{"compound": "Li2AgF3", "space_group": "P-3m1", "method": "DFT-PBEsol", "volume [Å³/atom]": 9.8}
{"compound": "Zr6CrSb2", "space_group": "P-62m, no. 189", "method": "OFR2", "volume [Å³/atom]": 21.1}
{"compound": "C20H14N2", "space_group": "P-1, no. 2", "system": "at 1 GPa", "method": "r2SCAN+D3(BJ)", "volume [Å³/atom]": 8.3, "experiment": "C20H14N2 (P-1) at ambient pressure: volume = 9.28 Å³/atom (296 K, diffraction)"}
{"compound": "SrO2", "space_group": "I4/mmm", "system": "-2% uniaxial strain along [100]", "method": "DFT (LDA)", "volume [Å³/atom]": 13.1, "experiment": "unstrained SrO2 (I4/mmm): volume = 13.76 Å³/atom (diffraction)"}
{"compound": "Y3Ru2Zn4", "space_group": "C2/m, no. 12", "system": "+2% biaxial strain in the (001) plane", "method": "HSEsol", "volume [Å³/atom]": 19.2}
{"compound": "Ta2TiSiC4", "space_group": "P3m1, no. 156", "method": "SCAN", "volume [Å³/atom]": 12.8}
{"compound": "Ba2TiSnO6", "space_group": "Pmm2, no. 25", "method": "LDA+U", "remark": "doubtful", "volume [Å³/atom]": 13.1}
{"compound": "Ge3S5Te", "space_group": "P3m1, no. 156", "method": "rev-vdW-DF2", "volume [Å³/atom]": 20.9}
{"compound": "V2WSi6", "space_group": "C222, no. 21", "system": "-1% uniaxial strain along [001]", "method": "r2SCAN+SOC", "volume [Å³/atom]": 12.7}
{"compound": "Cs2HfCl4Br2", "space_group": "C2/m, no. 12", "method": "DFT-PBEsol", "volume [Å³/atom]": 31.6}
{"compound": "Au2CuSn", "space_group": "P4/mmm, no. 123", "method": "r2SCAN+rVV10", "volume [Å³/atom]": 17.2}
{"compound": "MnTe", "space_group": "F-43m, no. 216", "system": "+1.5% biaxial strain in the (111) plane", "method": "MACE-MPA-0 (machine-learned potential)", "volume [Å³/atom]": 33.6, "experiment": "unstrained MnTe (P63/mmc): volume = 25.20 Å³/atom (diffraction)"}
{"compound": "Na3SeO4F", "space_group": "I4/mcm, no. 140", "method": "DFT-r2SCAN", "volume [Å³/atom]": 12.7}
{"compound": "TaPd", "space_group": "P4/nmm, no. 129", "system": "-1% uniaxial strain along [100]", "method": "DFT (LDA)", "volume [Å³/atom]": 15.7}
{"compound": "Pb3HgSe2Te2", "space_group": "R-3m, no. 166", "method": "SevenNet-0 (machine-learned potential)", "volume [Å³/atom]": 31.0}
{"compound": "Ru4Cu", "space_group": "I4/m", "method": "DFT-r2SCAN", "volume [Å³/atom]": 13.3}